Q: What does r2SCAN+U give for orthorhombic NiCrO4 [Cmcm, no. 63] (T/K = 600)?
A: The phonon thermal conductivity is 5.9 W m-1 K-1, the lattice thermal conductivity κ_pure of isotopically pure material is 6.0 W m-1 K-1, the lattice thermal conductivity at a crystallite size of 100 nm is 4.5 W m-1 K-1, the thermal diffusivity of the lattice is 1.8 mm²/s, the isochoric volumetric heat capacity is 3.22 MJ/(m³ K) and the mode-heat-capacity-weighted average anharmonic linewidth as a percentage of frequency is 2.8.

Q: What does r²SCAN give for rhombohedral SrCaF4 [R-3m, no. 166] (T/K = 300)?
A: The a-axis lattice thermal conductivity is 5.2 W m-1 K-1, the lattice thermal conductivity along the b axis is 5.2 W m-1 K-1 and the κ_lat (c axis) is 5.1 W m-1 K-1.
Measurements on SrCaF4 (alloy, Fm-3m) find a thermal conductivity of 3.38 W/(m K) (295 K).

Task: estimate the r2SCAN+rVV10 result for CdSnP2 chalcopyrite (T/K = 600).
Answer: a-axis lattice thermal conductivity 7.0 W m-1 K-1, lattice thermal conductivity along the b axis 7.0 W m-1 K-1 and κ_lat (c axis) 7.1 W m-1 K-1

Q: What does r²SCAN give for Ca2LaRuO6 [Pc] (at 600 K)?
A: The phonon thermal conductivity is 1.4 W m-1 K-1, the lattice thermal conductivity κ_pure of isotopically pure material is 1.4 W m-1 K-1, the lattice thermal conductivity at a crystallite size of 100 nm is 1.3 W m-1 K-1, the thermal diffusivity of the lattice is 0.47 mm²/s, the isochoric volumetric heat capacity is 2.95 MJ/(m³ K) and the mode-heat-capacity-weighted average anharmonic linewidth as a percentage of frequency is 7.3.

Q: What does r²SCAN give for tetragonal BaDy2PdO5 [P4/mbm, no. 127] (T/K = 300)?
A: The phonon thermal conductivity is 3.2 W m-1 K-1, the lattice thermal conductivity κ_pure of isotopically pure material is 3.2 W m-1 K-1, the lattice thermal conductivity at a crystallite size of 100 nm is 2.6 W m-1 K-1, the thermal diffusivity of the lattice is 1.3 mm²/s, the isochoric volumetric heat capacity is 2.51 MJ/(m³ K) and the mode-heat-capacity-weighted average anharmonic linewidth as a percentage of frequency is 3.1.

Q: What does r2SCAN+U give for monoclinic BiFeO3 [C2/c, no. 15] (T/K = 300)?
A: The a-axis lattice thermal conductivity is 2.0 W m-1 K-1, the lattice thermal conductivity along the b axis is 1.7 W m-1 K-1 and the κ_lat (c axis) is 1.9 W m-1 K-1.
As measured, BiFeO3 (R3c) has a thermal conductivity of 2.17 W/(m K) (295 K, optothermal Raman thermometry).

Task: estimate the r²SCAN result for Sc4Zr3O12 [P-1] (at 600 K).
Answer: phonon thermal conductivity 2.3 W m-1 K-1, lattice thermal conductivity κ_pure of isotopically pure material 2.3 W m-1 K-1, lattice thermal conductivity at a crystallite size of 100 nm 2.1 W m-1 K-1, thermal diffusivity of the lattice 0.70 mm²/s, isochoric volumetric heat capacity 3.27 MJ/(m³ K) and mode-heat-capacity-weighted average anharmonic linewidth as a percentage of frequency 7.7

Q: What does r2SCAN+U give for orthorhombic Ga2VO4 [Imma, no. 74] (T/K = 600)?
A: The a-axis lattice thermal conductivity is 10 W m-1 K-1, the lattice thermal conductivity along the b axis is 10 W m-1 K-1 and the κ_lat (c axis) is 11 W m-1 K-1.

Task: estimate the r2SCAN+rVV10 result for orthorhombic Ca2SnS4 [Pnma, no. 62] (T/K = 600).
Answer: phonon thermal conductivity 1.8 W m-1 K-1, lattice thermal conductivity κ_pure of isotopically pure material 1.8 W m-1 K-1, lattice thermal conductivity at a crystallite size of 100 nm 1.4 W m-1 K-1, thermal diffusivity of the lattice 1.2 mm²/s, isochoric volumetric heat capacity 1.53 MJ/(m³ K) and mode-heat-capacity-weighted average anharmonic linewidth as a percentage of frequency 3.7

Task: estimate the r2SCAN+U result for Co3B7O13I [R3c] (at 600 K).
Answer: a-axis lattice thermal conductivity 3.4 W m-1 K-1, lattice thermal conductivity along the b axis 3.4 W m-1 K-1 and κ_lat (c axis) 4.4 W m-1 K-1

Q: What does r²SCAN give for hexagonal RbSnIO6 [P6322, no. 182] (T/K = 300)?
A: The phonon thermal conductivity is 4.7 W m-1 K-1, the lattice thermal conductivity κ_pure of isotopically pure material is 4.8 W m-1 K-1, the lattice thermal conductivity at a crystallite size of 100 nm is 3.5 W m-1 K-1, the thermal diffusivity of the lattice is 2.6 mm²/s, the isochoric volumetric heat capacity is 1.80 MJ/(m³ K) and the mode-heat-capacity-weighted average anharmonic linewidth as a percentage of frequency is 1.3.

Q: What does r²SCAN give for orthorhombic CaZnGeO4 [Cmcm, no. 63] (T/K = 300)?
A: The phonon thermal conductivity is 11 W m-1 K-1, the lattice thermal conductivity κ_pure of isotopically pure material is 12 W m-1 K-1, the lattice thermal conductivity at a crystallite size of 100 nm is 7.7 W m-1 K-1, the thermal diffusivity of the lattice is 4.6 mm²/s, the isochoric volumetric heat capacity is 2.48 MJ/(m³ K) and the mode-heat-capacity-weighted average anharmonic linewidth as a percentage of frequency is 1.9.